Within r2SCAN meta-GGA, tetragonal AsO₄Sc (space group I4₁/a, No. 88) is found to have a shear modulus of 82 GPa and an elastic modulus of 214 GPa.
Mg4V2O9 (space group P-3c1) was studied in r²SCAN+U, where its K_0 equals 169 GPa.
gamma-Ca2SiO4 (space group Pnma) was studied in r²SCAN+rVV10, where its K_0 equals 102 GPa. When Ca2SiO4 (P21/c) is measured, the bulk modulus is 103 GPa (powder).
cubic CdNi₆Y₁₂ (space group Im3̄, No. 204) was studied in r2SCAN meta-GGA (remark: the magnetic order is undecided), where its maximum magnetic moment on an individual atom equals 0.08 μ_B, its spontaneous magnetization equals 0.05 T and its magnitude of the spin polarisation P at the Fermi energy equals 3 %.
tetragonal Cu₂MgSnTe₄ (space group I4̄2m, No. 121) was studied in AMSET without the carriers' screening of phonons (r²SCAN's bands fitted to HSE06's, with spin-orbit coupling), where its AMSET-calculated electron mobility μ_e at 300 K equals 662 cm² V⁻¹ s⁻¹, its (S²σ)_max (n-type, T = 300 K, AMSET) equals 18.0 μW/(cm K²), its Seebeck coefficient calculated with AMSET at 300 K and an electron concentration of 10¹⁹ cm⁻³ equals -199 μV K⁻¹, its maximum figure of merit zT under electron doping at 300 K using an assumed lattice thermal conductivity equals 0.42, its AMSET-calculated n-type mobility at 300 K along the axis with the second-highest mobility equals 653 cm² V⁻¹ s⁻¹ and its polar optical phonon scattering rate of electrons in the pure crystal at 300 K equals 9.8 per ps.
Within HSE06 hybrid DFT, hexagonal AgHf₂N (space group P6₃/mmc, No. 194) is found to have a volumetric mass density of 12.25 g cm⁻³ and a formation energy ΔE_cp relative to the most competing phases of 102 meV/atom.
orthorhombic N₃Sc₂Zr (space group Immm, No. 71) was studied in r²SCAN+rVV10, where its magnetic moment equals 0.00 Bohr magnetons per atom.
rhombohedral Cd₂In₂Pt₃ (space group R3̄m, No. 166) was studied in r2SCAN meta-GGA, where its shear modulus equals 39 GPa and its elastic modulus equals 106 GPa.
Within Boltzmann equation in the hybrid HSE06, monoclinic Na₄O₃Sn (space group Cc, No. 9) is found to have a wave-like tunneling fraction of κ_L at 300 K from the Boltzmann transport equation with HSE06 of 27.00 %, a ratio of κ_L along the most conductive direction to that along the least conductive at 300 K (Boltzmann transport, HSE06) of 1.57, a phonon thermal conductivity κ_ph at 300 K in the direction of poorest heat conduction, calculated with HSE06 of 1.10 W m-1 K-1, an avg. phonon linewidth/frequency (300 K, BTE, HSE06) of 4.60 % and an orientationally averaged κ_ph at T = 300 K from the BTE with HSE06 force constants of 1.43 W m-1 K-1.
rhombohedral AsF₆Rb (space group R3̄, No. 148) was studied in r²SCAN+rVV10, where its cell volume per atom equals 14.3 Å^3/atom.
Within r²SCAN+rVV10, rock-salt BiSc (space group Fm3̄m, No. 225) is found to have an enthalpy of formation of -0.86 eV atom⁻¹.
cubic Al₁₆Hf₆Os₇(210) surface (space group Fm3̄m, No. 225) was studied in r2SCAN meta-GGA, where its surface energy per unit area equals 2.14 J m⁻².
monoclinic La₅S₂Te₅ (space group C2/m, No. 12) was studied in r²SCAN+rVV10, where its shear modulus equals 24 GPa and its elastic modulus equals 62 GPa.
Within r2SCAN meta-GGA, alpha-NaO₂V is found to have a computed E_g (direct) of 0.72 eV.
Within r²SCAN, for the best-conducting or the mean polarisation, V2GaC (space group P63/mmc) (remark: above a zero of ε1 at 1.39 eV that is too damped to count) is found to have a lowest plasmon energy ħω_p (highest-conductivity or averaged polarization) of 14.51 eV.
Within r²SCAN+rVV10, cubic Br₂Hg₃Te₂ (space group I2₁3, No. 199) is found to have a K_0 of 23 GPa.
Within r2SCAN meta-GGA, orthorhombic Te₄Y₃ (space group Cmmm, No. 65) is found to have a shear modulus of 29 GPa and an elastic modulus of 72 GPa.
Within Boltzmann equation in the hybrid HSE06, with Sr's mass set to 40.1, SrNb2O6 (space group Pbcn) (temperature: 300, mass of: Sr, mass: 40.1) is found to have a κ_C/(κ_P + κ_C) at T = 300 K (phonon BTE, HSE06, mass substitution on one element) of 17.21 %, a HSE06-BTE ratio of four-phonon to total scattering for heat-conducting modes at T = 300 K, with the mass of one atomic species altered of 6.6 %, a κ_L-weighted median phonon MFP at 300 K (HSE06 BTE, one element's atomic mass modified) of 17.0 nm, a κ_L along a at 300 K (HSE06 BTE, one element's mass changed) of 2.64 W m-1 K-1, a b-axis lattice thermal conductivity κ_lat at 300 K with mass substitution on one element (HSE06, phonon BTE) of 2.13 W m-1 K-1 and a lattice thermal conductivity along the c axis at 300 K (BTE, HSE06) with the atomic mass of one element altered of 4.70 W m-1 K-1.
tetragonal Mo₂O₆V (space group P4₂/mnm, No. 136) was studied in r2SCAN meta-GGA, where its K_0 equals 265 GPa.
Within r2SCAN meta-GGA, rock-salt HoN is found to have a cell volume per atom of 14.3 Å^3/atom. Experiment gives it a volume of 14.44 Å³/atom (diffraction).
Ag2ZnSiTeSe3 (space group Cm) was studied in r2SCAN meta-GGA, where its volumetric mass density equals 5.49 g cm⁻³, its formation energy ΔE_cp relative to the most competing phases equals 80 meV/atom and its cohesive energy equals 3.08 eV atom⁻¹.
Within r2SCAN meta-GGA, ZrFe3Ge2 (space group Pmmn) (wavelength: 633, thickness: 10) is found to have a CIELAB a* − b* of -2.2.
ZrSi2O6 (space group C2/c) was studied in HSE06 hybrid DFT, where its enthalpy of formation equals -3.12 eV atom⁻¹.
Within the Boltzmann equation for a metal (on r²SCAN's electron-phonon coupling, with PBEsol's spin-orbit correction), orthorhombic Ba₃Sn₅ (space group Cmcm, No. 63) is found to have an electron MFP at 300 K (r²SCAN, incl. SOC correction if any) of 3.1 nm, a ρ_ph(300 K) from r2SCAN with any SOC correction of 147.52 μΩ cm, an electrical resistivity of a square nanowire 8 nm wide at 300 K (r2SCAN, with any SOC correction) of 163.9 μΩ cm, a τ_Drude(300 K) of 8.22 fs, a r2SCAN electrical resistivity anisotropy ratio (max/min, including any SOC correction) of 1.45 and a phonon-limited resistivity at 300 K along the most conductive direction (r2SCAN, with any spin-orbit correction) of 132.15 μΩ cm.
Within r2SCAN meta-GGA, Mg2Ni2Sn (space group Immm) is found to have an electrical resistivity of a square nanowire 8 nm wide at 300 K (r2SCAN) of 13.3 μΩ cm.
orthorhombic Al₂GaN₃(110) surface (space group Cmc2₁, No. 36) was studied in r2SCAN meta-GGA, where its surface energy per unit area equals 2.25 J m⁻².
rhombohedral Al₄Fe₅Si (space group R3̄m, No. 166) was studied in revTPSS, where its cell volume per atom equals 11.2 Å^3/atom.
The (10-16) surface of Ca5Nb4O15 (space group P-3c1) was studied in r2SCAN meta-GGA, where its surface energy per unit area equals 1.09 J m⁻².
Within r2SCAN meta-GGA, orthorhombic CuGd₂RbS₄ (space group Cmcm, No. 63) is found to have a cell volume per atom of 24.0 Å^3/atom. When it is measured, the volume is 23.69 Å³/atom (153 K, diffraction).
Within r2SCAN meta-GGA, orthorhombic Hf₂P₃Pd₃ (space group Pnma, No. 62) is found to have a volumetric mass density of 9.85 g cm⁻³, a formation energy ΔE_cp relative to the most competing phases of 87 meV/atom, a cohesive energy of 5.28 eV atom⁻¹ and an electronic DOS g(E_F) of 0.32 per eV per atom.
trigonal Bi₂In₄S₉ (space group P3̄c1, No. 165) was studied in HSE06 hybrid DFT, where its enthalpy of formation equals -0.51 eV atom⁻¹.
orthorhombic In₂Rb₃Sb₂ (space group Immm, No. 71) was studied in DFT (PBEsol), where its K_0 equals 18 GPa.